DFT results

r²SCAN gives monoclinic AgCuB$_2$S$_2$Se$_2$ (space group C2) (+0.8% (010) biaxial strain) a lattice constant a of 7.635 Å, a lattice constant b of 9.061 Å, a lattice constant c of 5.267 Å, a density of 5.183 g/cm³, a mean distance to the nearest neighbour of 2.105 Å and a shortest distance from B to its first shell of neighbours of 1.935 Å.
HSE gives rhombohedral CdPb$_6$STe$_6$ (space group R3m) (-1.5% (0001) biaxial strain) a lattice constant a of 4.441 Å, a lattice constant c of 78.32 Å, a density of 8.018 g/cm³, a mean distance to the nearest neighbour of 3.141 Å, a shortest distance from Pb to its first shell of neighbours of 3.015 Å and a longest distance from Pb to its first shell of neighbours of 3.241 Å.
r²SCAN gives tetragonal Al$_3$CuFe$_2$ (space group P4/mmm) a lattice constant a of 2.905 Å, a lattice constant c of 8.471 Å, a density of 5.950 g/cm³, a mean distance to the nearest neighbour of 2.452 Å and a mean distance from Fe to its 14 nearest neighbours of 2.638 Å.
r²SCAN predicts that orthorhombic MoLaN$_3$ (space group Pmc2$_1$) (-0.8% strain applied along the [010] axis) has a lattice constant a of 3.914 Å, a lattice constant b of 5.709 Å, a lattice constant c of 5.948 Å, a density of 6.918 g/cm³, a mean distance to the nearest neighbour of 1.982 Å and a shortest distance from Mo to its first shell of neighbours of 1.799 Å.
r²SCAN predicts that orthorhombic Pt$_5$Mn (space group Cmmm) (-2% (010) biaxial strain) has a lattice constant a of 3.825 Å, a lattice constant b of 12.14 Å, a lattice constant c of 3.839 Å, a density of 19.19 g/cm³, a mean distance to the nearest neighbour of 2.711 Å and a shortest distance from Mn to its first shell of neighbours of 2.710 Å.
HSE gives rhombohedral TiAl$_2$MgO$_6$ (space group R3) (-2.4% strain applied along the [0001] axis) a lattice constant a of 4.933 Å, a lattice constant c of 12.93 Å, a density of 4.061 g/cm³, a mean distance to the nearest neighbour of 1.880 Å, a shortest distance from Ti to its first shell of neighbours of 1.894 Å and a longest distance from Ti to its first shell of neighbours of 2.024 Å.
rVV10 gives monoclinic N (space group C2/c) (8 GPa) a lattice constant a of 5.323 Å, a lattice constant b of 3.327 Å, a lattice constant c of 6.161 Å, a density of 1.840 g/cm³, a mean distance to the nearest neighbour of 1.102 Å and a shortest distance from N to its first shell of neighbours of 1.102 Å. As measured, N2 (cubic, Pa-3) at ambient pressure has a density of 1.03 g/cm³.
GGA-PBEsol predicts that Fe2As2O7 (space group C2/m) has a lattice constant a of 6.271 Å, a density of 4.726 g/cm³ and a β of the conventional cell of 100.5 °.
r²SCAN+rVV10 predicts that rhombohedral AlRuCl$_6$ (space group R$\bar{3}$m) (+2% strain applied along the [0001] axis) (remark: not the ground state) has a lattice constant a of 11.84 Å, a lattice constant c of 6.029 Å, a density of 2.320 g/cm³, a mean distance to the nearest neighbour of 2.339 Å, a shortest distance from Cl to its first shell of neighbours of 2.335 Å and a longest distance from Cl to its first shell of neighbours of 2.367 Å.
r²SCAN gives tetragonal Zn$_3$Mg$_4$O$_7$ (space group I4/mmm) a lattice constant a of 2.990 Å, a lattice constant c of 29.69 Å, a density of 5.071 g/cm³ and a mean distance to the nearest neighbour of 2.098 Å.
HSE06+D3 predicts that trigonal Al$_2$Ca$_2$Se$_5$ (space group P$\bar{3}$m1) (+1% (0001) biaxial strain) has a lattice constant a of 4.046 Å, a lattice constant c of 16.70 Å, a density of 3.709 g/cm³, a mean distance to the nearest neighbour of 2.533 Å, a shortest distance from Ca to its first shell of neighbours of 2.857 Å and a longest distance from Ca to its first shell of neighbours of 2.922 Å.
r²SCAN gives β-MoB (space group Cmcm) (+0.5% biaxial strain in the (010) plane) a lattice constant a of 3.162 Å, a lattice constant b of 8.464 Å, a lattice constant c of 3.098 Å, a density of 8.554 g/cm³, a mean distance to the nearest neighbour of 2.089 Å and a shortest distance from B to its first shell of neighbours of 1.852 Å. In the lab, MoB (Cmcm) shows a = 3.142, b = 8.496, c = 3.072 Å (on the paper's own axes). In the lab, unstrained MoB (β, Cmcm) shows a density of 8.4 g/cm³.
r²SCAN predicts that BeHgZnS3 (space group Imm2) has a lattice constant a of 3.738 Å, a lattice constant b of 3.748 Å, a lattice constant c of 16.76 Å, a density of 5.249 g/cm³, a mean distance to the nearest neighbour of 2.278 Å and a shortest distance from Hg to its first shell of neighbours of 2.539 Å.
r²SCAN predicts that orthorhombic Bi$_3$YO$_4$Se$_2$ (space group Amm2) (+1% (001) biaxial strain) has a lattice constant a of 5.529 Å, a lattice constant b of 5.529 Å, a lattice constant c of 12.15 Å, a density of 8.385 g/cm³, a mean distance to the nearest neighbour of 2.477 Å and a shortest distance from Se to its first shell of neighbours of 3.215 Å.
HSE predicts that monoclinic In$_2$O$_3$ (space group C2/m) (+3% strain applied along the [100] axis) has a lattice constant a of 14.10 Å, a lattice constant b of 3.302 Å, a lattice constant c of 8.103 Å, a density of 7.453 g/cm³, a mean distance to the nearest neighbour of 2.111 Å and a shortest distance from In to its first shell of neighbours of 2.070 Å. In experiments on unstrained In2O3 (D5_3, Ia-3), the density is 7.179 g/cm³.
r²SCAN gives tetragonal Cu$_6$ScY (space group P4/mmm) (remark: doubtful: two programs disagree under PBEsol) a lattice constant a of 4.301 Å and a lattice constant c of 6.467 Å.
r²SCAN predicts that rock salt HfN has a lattice constant a of 4.511 Å, a density of 13.93 g/cm³, a mean distance to the nearest neighbour of 2.256 Å and a mean distance from Hf to its 6 nearest neighbours of 2.256 Å. Measurements on it find a = 4.52 Å (experimental value quoted from Structure Reports) and a density of 14 g/cm³ (theoretical density).
r²SCAN predicts that FeSi-type CrSi has a lattice constant a of 4.558 Å, a density of 5.619 g/cm³ and a mean distance to the nearest neighbour of 2.283 Å. In the lab, CrSi (P213) shows a = 4.629 Å (B20 (FeSi type), X-ray diffraction) and a density of 5.43 g/cm³ (cubic, theoretical density).
r²SCAN gives cubic GaMn$_2$Cr (space group Fm$\bar{3}$m) (remark: doubtful: the run may have ended in a false, metastable or unconverged electronic or spin state) a lattice constant a of 6.267 Å, a density of 6.250 g/cm³ and a mean distance to the nearest neighbour of 2.714 Å.
GGA-PBEsol predicts that chalcopyrite SnZnP$_2$ (space group I$\bar{4}$2d) (-1% (001) biaxial strain) has a lattice constant a of 5.567 Å, a lattice constant c of 11.39 Å, a density of 4.628 g/cm³, a mean distance to the nearest neighbour of 2.392 Å, a shortest distance from Sn to its first shell of neighbours of 2.511 Å and a longest distance from Sn to its first shell of neighbours of 2.511 Å. Experiment gives unstrained SnZnP2 (I-42d) a = 5.651 Å. Experiment gives unstrained SnZnP2 (chalcopyrite, I-42d) a density of 4.52 g/cm³ (298 K, X-ray).
r²SCAN gives rhombohedral PdRaBr$_6$ (space group R$\bar{3}$m) a lattice constant a of 10.20 Å, a lattice constant c of 8.436 Å, a density of 5.325 g/cm³ and a mean distance to the nearest neighbour of 2.614 Å.
r²SCAN predicts that trigonal Al$_2$GaN$_3$ (space group P$\bar{3}$m1) (8 GPa) has a lattice constant a of 2.871 Å, a lattice constant c of 7.040 Å, a density of 5.475 g/cm³, a mean distance to the nearest neighbour of 2.019 Å, a shortest distance from N to its first shell of neighbours of 2.007 Å and a longest distance from N to its first shell of neighbours of 2.069 Å.
r²SCAN gives monoclinic InPS$_2$Se$_2$ (space group C2) a lattice constant a of 8.319 Å, a lattice constant b of 9.285 Å, a lattice constant c of 5.817 Å, a density of 3.772 g/cm³, a mean distance to the nearest neighbour of 2.183 Å and a β of the conventional cell of 133.9 °.
r²SCAN gives cubic AgBC$_4$N$_4$ (space group P$\bar{4}$3m) a lattice constant a of 5.744 Å, a density of 1.952 g/cm³, a mean distance to the nearest neighbour of 1.303 Å and a mean distance from N to its nearest neighbour of 1.151 Å. Experiment gives AgBC4N4 (P-43m) a = 5.732 Å (cubic) and a density of 1.964 g/cm³ (cubic, X-ray density).